Calculated properties

Q: What does G0W0+BSE give for calcium thioaluminate (CaAl<sub>2</sub>S<sub>4</sub>) (I422) (+1.6% [100] uniaxial strain)?
A: The refractive index at 589 nm with excitons is 2.325.

Q: What does PET-MAD-S 1.6 (machine-learned potential) give for Nb2 Pt1 Zr1 (Ama2) (at 6 gigapascals)?
A: The volume is 17.5 Å³ per atom.

Task: estimate the MACE-MPA-0 (machine-learned potential) result for lutetium scandate (LuScO<sub>3</sub>) (R3c).
Answer: elastic constant C44 86.21 GPa, highest zone-centre vibration of the computed cell 604.4 cm⁻¹, Poisson's ratio (Hill average) 0.282, longitudinal speed of sound in a polycrystal 6.231 km/s, transverse speed of sound in a polycrystal 3.435 km/s and elastic Debye temperature 488.4 K

Task: estimate the DFT (PBEsol) result for Bi1 O6 Sb1 Sr2 (R-3) (at 12 gigapascals).
Answer: hole mass (harmonic mean over directions) 1.127 m_e

Q: What does PET-OMat-S+D3(BJ) (machine-learned potential) give for Ba1 Fe1 O6 Te1 (P312)?
A: The volume is 15.2 Å³ per atom.

Q: What does hybrid DFT (HSE06) give for La3AgN3 (P4/mmm)?
A: The lowest optical phonon at the zone centre (negative if imaginary) is 91.00 cm⁻¹.

Task: estimate the hybrid DFT (HSE06) result for Cr1 Cs2 F6 Rb1 (Fm-3m).
Answer: shear modulus (Hill average) 14.69 GPa, Young's modulus (Hill average) 38.54 GPa, elastic constant C11 68.73 GPa, elastic constant C12 16.71 GPa, elastic constant C44 9.83 GPa and largest spin moment on one atom 2.588 μB

Q: What does MACE-MPA-0 (machine-learned potential) give for B1 Co6 Hf2 (Fm-3m) ((001) biaxial strain, ε = +1.5%)?
A: The volume is 12.2 Å³ per atom.

Task: estimate the PET-OMat-S (machine-learned potential) result for Fe1 Sc2 Si2 (P4/mbm) (remark: without LO-TO splitting).
Answer: highest zone-center phonon 409 cm⁻¹

Task: estimate the DFT (PBEsol) result for Ba1 Cd2 Rb2 Se4 (C2/m).
Answer: elastic Debye temperature 151.6 K

Task: estimate the mTASK result for gallium sesquisulfide (Ga<sub>2</sub>S<sub>3</sub>) (I4<sub>1</sub>md) (+2% [001] uniaxial strain).
Answer: hole mass (harmonic mean over directions) 0.763 m_e

Q: What does DFT (PBEsol) give for Cd1 Li1 Pt1 V1 (F-43m)?
A: The Poisson's ratio (Hill average) is 0.345, the longitudinal speed of sound in a polycrystal is 4.493 km/s, the transverse speed of sound in a polycrystal is 2.183 km/s and the elastic Debye temperature is 298.3 K.

Q: What does HSE06+BSE give for La1 O6 Sr2 Ta1 (R-3) (remark: doubtful)?
A: The binding energy of the lowest direct exciton is 0.795 eV, the energy of the lowest bright exciton is 4.858 eV and the refractive index at 589 nm with excitons is 2.135.

Task: estimate the DFT (r2SCAN) result for F6 Mn1 Rb1 V1 (P312).
Answer: density 3.284 g/cm³, mean distance to the nearest neighbour 2.066 Å, lattice constant a 5.480 Å, lattice constant c 5.938 Å and mean distance from the Rb site to its 6 nearest neighbours 2.801 Å

Task: estimate the DFT (r2SCAN) result for cesium hexafluoroosmate(V) (CsOsF<sub>6</sub>) (R-3m) (-0.5% [1-100] uniaxial strain) (remark: doubtful).
Answer: hole mass (harmonic mean over directions) 8.180 m_e

Task: estimate the TPSS result for Bi3 Se4 (R-3m) ((0001) biaxial strain, ε = -1%).
Answer: density of states within about 0.2 eV of the Fermi level 0.375 states/eV per atom

Task: estimate the PET-OMat-S (machine-learned potential) result for Cd4 O5 Sn1 (R3m) (at 8 gigapascals).
Answer: volume 15.6 Å³ per atom

As measured, unstrained Ca1 Mn2 Sb2 (P-3m1) has an ordered moment of 3.4 μB (for Mn, neutron diffraction).
Task: estimate the DFT (LDA) result for Ca1 Mn2 Sb2 (P-3m1) ((0001) biaxial strain, ε = +2%) (remark: not the ground state).
Answer: density of states within about 0.2 eV of the Fermi level 1.333 states/eV per atom, spin polarisation near the Fermi level -50.32 % and largest spin moment on one atom 3.761 μB

Task: estimate the DFT (PBEsol) result for Cu2 O4 Sn1 Zn1 (P1).
Answer: volume 12.5 Å³ per atom

Task: estimate the DFT (PBEsol) result for Ba2 S6 Sn1 Ti1 (P4mm) ((001) biaxial strain, ε = -2.4%).
Answer: volume 24.7 Å³ per atom

Task: estimate the DFT (LDA) result for In2 Ni1 Yb1 (Cmcm).
Answer: density of states within about 0.2 eV of the Fermi level 0.448 states/eV per atom

Task: estimate the vdW-DF3-opt2 result for Bi3 Mo4 N12 Y1 (C2).
Answer: volume 15.6 Å³ per atom

Task: estimate the vdW-DF-cx result for Br2 I4 Sn3 (P-3m1).
Answer: hole mass (harmonic mean over directions) 2.932 m_e

Q: What does HSE06+D3(BJ) give for C2 N2 O6 S2 (C2/c) (at 1.5 gigapascals) (remark: doubtful)?
A: The electron effective mass is 3.80 electron masses.